Simulation summary

KMn$_2$P$_3$O$_{12}$ (P2$_1$3) by r2SCAN+U -> volume 12.1 Å³/atom
D019 GaTi$_3$ (P6$_3$/mmc) by DFT-r2SCAN -> volume 16.2 Å³/atom; vs experiment: volume = 16.54 Å³/atom (diffraction)
ScMg$_2$Ca$_4$NaS$_8$ (C2/m) by DFT-r2SCAN -> volume 20.9 Å³/atom
Na2Ca6Mn8Si15H3O42(BO3) (P1) by r2SCAN+U -> volume 11.5 Å³/atom
Zn2PCl (Pna21) by DFT-HSE06 -> volume 22.8 Å³/atom
Zr3Ga2N2 (R-3m) by DFT-r2SCAN -> volume 15.4 Å³/atom
SnBaLi$_2$Te$_4$ (I$\bar{4}$2m) by r2SCAN+rVV10 -> volume 33.2 Å³/atom
Pt$_3$NiW$_2$ (Cm) by DFT-r2SCAN -> volume 14.5 Å³/atom
Ti$_{12}$Zn$_8$N$_9$ (P$\bar{3}$) by DFT-r2SCAN -> volume 11.9 Å³/atom
Fe$_2$MnTi$_2$Si (Cmcm) by DFT-r2SCAN -> volume 13.0 Å³/atom
Cu27Se16 (P2) by DFT-r2SCAN -> volume 16.9 Å³/atom
Re$_2$AuZn$_2$SbO$_{14}$ (P$\bar{3}$1c) by r2SCAN+rVV10 -> volume 13.3 Å³/atom
AlGaCu$_2$Te$_4$ (I$\bar{4}$) by DFT-HSE06 -> volume 27.7 Å³/atom
NaCaPO4 (Pnma) by DFT-r2SCAN -> volume 12.6 Å³/atom; vs experiment: NaCaPO4 (Pna21): volume = 12.04 Å³/atom (diffraction)
BiLu$_2$O$_2$ (P$\bar{3}$m1) by r2SCAN+rVV10 -> volume 18.1 Å³/atom
ZrCuNS (R$\bar{3}$m) by HSEsol -> volume 13.9 Å³/atom